Computed values

Calculations on a nanosheet of Ga2SeS with CHGNet 0.3.0 (machine-learned potential) yield a lowest q = 0 optical phonon frequency ν_opt (minus sign if imaginary) of 10.68 cm^-1. Calculations on HfSiN2O in Cm, monoclinic (lattice fixed to that of GeSiN2O) with PBE yield a calculated direct gap Eg,dir of 3.435 eV. With PBE, we obtain for WTiO5 in Pmn21, orthorhombic (-1.5% isotropic strain within the (100) plane) a me* of 0.66 m_0. With rSCAN, we obtain for NbVRb2O6 in Fm-3m, cubic (remark: doubtful) a hole eff. mass (directional harmonic avg.) of 1.467 m_0. Calculations on BaSrHf2O6 in Fm-3m with rSCAN yield a heat of formation of -3.74 eV/atom. Calculations on alpha-nickel(II) sulfide in P63/mmc, hexagonal (+2.4% isotropic strain within the (11-20) plane) with LDA yield a lowest q = 0 optical phonon frequency ν_opt (minus sign if imaginary) of 63.51 cm^-1. With PBEsol, we obtain for Ge3Si3N8 in C2 (+0.8% uniaxial strain along [001]) a strain energy Es of 0.394 meV per atom and a σ (uniaxial, tension positive) of 1.552 GPa. Calculations on FeSi-type RuSi in P213 with PET-MAD-S 1.6 (machine-learned potential) (remark: without LO-TO splitting) yield a top zone-centre optical mode of 403 cm^-1. Calculations on ZrHf2CN2 in P3m1, trigonal with PBEsol yield a N(E) within ~0.2 eV of EF of 0.280 states/eV per atom. With PBE, we obtain for Nb2ZrHf2N5 in I4mm, tetragonal (-0.8% isotropic strain within the (100) plane) a lattice parameter c of 22.42 angstrom, a theoretical density of 10.35 g/cm^3, an average nearest-neighbor distance ⟨dNN⟩ of 2.223 angstrom, a shortest N–X distance (X in the first shell) of 2.190 angstrom, a maximum first-shell bond length around nitrogen of 2.315 angstrom and a strain perpendicular to the (100) plane of 0.552 %. Calculations on cubic SRO with LDA yield a N(E) within ~0.2 eV of EF of 0.822 states/eV per atom, a degree of spin polarisation around EF of 11.38 % and a largest local spin magnetic moment μ_spin of 0.599 μB. Experimentally, SrRuO3 (perovskite, Pnma) has an ordered moment of 1.4 μB (for Ru, neutron diffraction). Calculations on lanthanum yttrium oxide in P-3m1, trigonal with PBEsol yield a cell volume per atom of 14.6 Å³ per atom. Calculations on magnesium plumbide in Fm-3m, cubic (+1.5% biaxial strain in (001), no Poisson relaxation) with PBE (remark: without LO-TO splitting) yield a top zone-centre optical mode of 189 cm^-1. With optB88-vdW, we obtain for W3Mo in Fm-3m, cubic (+2% isotropic strain within the (001) plane) a calculated E_gap of 0.00 eV. Calculations on cubic strontium titanate in Pm-3m, cubic (ε = +3% along [001], all other strain components zero) with r²SCAN+D3(BJ) (remark: without LO-TO splitting) yield a top zone-centre optical mode of 526 cm^-1. In the lab, unstrained SrTiO3 (cubic perovskite, Pm-3m) shows a highest zone-centre phonon of 546 cm⁻¹ (earlier experimental reports). With PET-OMAD-S (machine-learned potential), we obtain for C15 NaAu2 a cell volume per atom of 19.7 Å³ per atom. Measurements on it find a volume of 20.16 Å³/atom (diffraction).